Simulation summary

Crystal, Space group, Case, Method, Remark, Result, experimental value
TiMoCN, P-3m1, -, revTPSS, doubtful: it includes the strain energy of another functional's geometry, E_form -0.8 eV/atom, -
NbPdAl, P63/mmc, constrained to the NbPdGa lattice, DFT-PBEsol, -, electrical resistivity at 300 K 39 μΩ cm, -
Cs2Au2TiS4, C222, -, PET-MAD-S 1.6 (machine-learned potential), -, average volume per atom 27 Å^3/atom, -
Ti2VSi3, Amm2, -1.6% biaxial strain in the (100) plane, DFT-r2SCAN, -, a 3.618 Å; unit cell dimension b 3.684 Å; c 12.26 Å; crystallographic density Dx 4.691 g cm⁻³; ⟨dNN⟩ 2.585 Å; minimum distance from Ti to its nearest neighbors 2.582 Å, -
Ba2BiNbO6, C2/m, -, DFT (LDA), -, E_form -2.9 eV/atom, -
CuLi, Pm-3m, -, DFT (LDA), without LO-TO splitting, ω_max(Γ) 421 cm⁻¹, -
half-Heusler LiAlSn, F-43m, -, DFT-r2SCAN, -, CBM effective mass 0.28 m_0, -
AgCuHgSiS4, I-4, -, PET-MAD-S 1.6 (machine-learned potential), -, wavenumber of the lowest-lying optical phonon at the Brillouin zone centre (negative if imaginary) 31.39 cm⁻¹, -
PtAu2Zn3, P4/mmm, -, DFT-HSE06, -, average volume per atom 15 Å^3/atom, -
BaWF6, Fm-3m, +1% [001] uniaxial strain, r²SCAN+rVV10, "doubtful: the average over energy may be far from the value at the Fermi level itself, and can even change the other way", "near-Fermi-level density of states (DOS, window half-width ≈ 0.2 eV) 1.963 states/eV per atom", -
Cd3Cu3S2Se4, P-3m1, -, DFT-HSE06, -, average volume per atom 19 Å^3/atom, -
Li3TaO4, I-42m, -, DFT-PBEsol, -, average volume per atom 11 Å^3/atom, Li3TaO4 (C2/c): volume 9.39 Å³/atom (diffraction)